| Formula | Space group | Case | Functional | Computed band gap [eV] | experiment |
|---|---|---|---|---|---|
| BaCl2 (barium dichloride) | - | (110)-oriented film, about 10 Å thick, with Sr for the outermost Ba | PBEsol+D3(BJ) | 4.53 | - |
| L12 LaTl3 | Pm-3m | - | PW91 | 0.00 | band gap 0 eV (AuCu3 type, a metal, no gap) |
| orthorhombic BaSrHfPbO6 | Pmmm, No. 47 | - | HSE06@PBE | 3.30 | - |
| B1 potassium fluoride(001) | - | 8.1 Å film | PBE0@PBE | 7.75 | bulk KF (rock-salt, Fm-3m): band gap 11.0 eV (approximate) |
| LuF3 | P-3m1 | (10-10) surface, 10.1 Å film | HSE06@PBE | 9.22 | - |
| rhombohedral ordered GaTe0.5Se0.5 | R3m, No. 160 | 2D sheet, 1 layer | HSE06@PBE | 2.00 | GaTe0.5Se0.5 (alloy, monoclinic, C2/m): band gap 1.8 eV (nanostructure, photoluminescence) |
| HZn2PO5 | P-1 | - | DFT-r2SCAN | 4.00 | - |
| rhombohedral Al2CS(11-20) | R3m, No. 160 | 5.2 Å film | DFT-PBEsol | 0.00 | - |
| orthorhombic Sc2AlN3 | Immm, No. 71 | - | WC | 0.42 | - |
| rhombohedral BiGaCS | R3m, No. 160 | 2D sheet, 3 layers | PBE+D3(BJ) | 0.00 | - |
| hexagonal LuThAl6(11-20) | P-6m2, No. 187 | 12.6 Å film | DFT-PBEsol | 0.00 | - |
| tetragonal ordered SrZr0.5Ti0.5O3 | P4/mmm, No. 123 | - | DFT-PBE | 2.35 | - |
| cubic HgTe (mercury(II) telluride) | F-43m, No. 216 | (110) face, 9.4 Å film | HSEsol | 1.14 | bulk HgTe (F-43m): band gap 0 eV (a semimetal, at an unstated temperature) |
| tetragonal GdPd2P2 | I4/mmm, No. 139 | - | DFT-PBE | 0.00 | - |
| trigonal GaAlNAs | P3m1, No. 156 | - | PBEsol+D3(BJ) | 0.00 | - |
| tetragonal ordered Si0.25Ge0.75O2 | P-4m2, No. 115 | - | HSE06@PBE | 5.44 | - |